Formula	Symmetry	System	Theory	Cell volume per atom [Å3/atom]	experimental value
niobium tetratelluride	P4/mcc, tetragonal	-0.75% biaxial strain parallel to (100)	MACE-MPA-0 (machine-learned potential)	29.1	unstrained NbTe4 (P4/mcc): volume = 27.67 Å³/atom (diffraction)
LaYSbBi	R3m, rhombohedral	uniaxial strain ∥ [11-20]: -1%	DFT-PBEsol	31.7	-